{"formula": "tetragonal CuNaSe", "sg": "P4/nmm, tetragonal", "xc": "DFT (r2SCAN)", "formation energy from the elements [eV/atom]": -0.7}
{"formula": "monoclinic Pt₂SnS₃Se₃", "sg": "Cm, monoclinic", "xc": "SCAN", "hole effective mass mh* harmonically averaged over directions [m₀]": 0.436}
{"formula": "orthorhombic ordered GeTe₀.₅Se₀.₅", "sg": "Pmc2₁, orthorhombic", "case": "ultrathin sheet, 3-layer slab", "xc": "PBE0@PBE", "remark": "doubtful", "conduction band minimum below the vacuum level [eV]": 3.2}
{"formula": "tetragonal PdCs₂I₆", "sg": "I4/mmm, tetragonal", "case": "(100) face, 13.3 Å slab", "xc": "DFT-PBEsol", "specific surface energy [J m⁻²]": 0.1}
{"formula": "monoclinic ordered In₀.₇₅Ga₀.₂₅S", "sg": "Pm, monoclinic", "xc": "WC", "remark": "doubtful: it includes the strain energy of another functional's geometry", "ΔE_mix vs. Pnnm InS and Pnnm GaS [meV/atom]": 8.884}
{"formula": "orthorhombic MoWVTiS₈", "sg": "Pmm2, orthorhombic", "xc": "TPSS", "remark": "doubtful: it includes the strain energy of another functional's geometry", "ΔE_mix vs. Pmm2 V₂WMoS₈ and Pmm2 Ti₂WMoS₈ [meV/atom]": 2.827}
{"formula": "tetragonal NiCo₂Fe", "sg": "P4/mmm, tetragonal", "xc": "PW91", "density of states within about 0.4 eV of the Fermi energy [states/eV per atom]": 0.963, "spin polarisation in the vicinity of the Fermi level [%]": -41.03, "largest single-site spin moment (m_max) [μB]": 2.626}
{"formula": "211 MAX phase AlZr₂C", "case": "carbon-site phosphorus, 1/8 substitution", "xc": "DFT-PBEsol", "a-axis lattice constant [Å]": 3.328, "unit cell dimension c [Å]": 14.48, "average bond length at the dopant site (6 nearest neighbors) [Å]": 2.435, "lattice volume change on a per-atom basis [%]": 2.032}
{"formula": "Sb2Se2Te", "sg": "R-3m", "xc": "PBE+D3(BJ)", "atomic volume [Å³/atom]": 28, "measured": "Sb2Se2Te (R3m): volume = 28.79 Å³/atom (diffraction)"}
{"formula": "ferroelectric lithium metaniobate", "sg": "R3c, rhombohedral", "case": "(112̄0) face, 7.6 Å slab", "xc": "DFT (r2SCAN)", "conduction band minimum below the vacuum level [eV]": 4.4, "measured": "LiNbO3 (R3c): electron affinity = 1.5 eV"}
{"formula": "tetragonal ordered Sr₀.₅Ca₁.₅HgSn", "sg": "P4̄m2, tetragonal", "xc": "PET-MAD-S 1.6 (machine-learned potential)", "aggregate shear-wave velocity VS [km s⁻¹]": 2.415, "Debye temperature from elastic constants [K]": 257.4}
{"formula": "2H-aluminium nitride", "case": "(101̄0) face, 5.4 Å slab", "xc": "DFT-PBE", "specific surface energy [J m⁻²]": 2.0}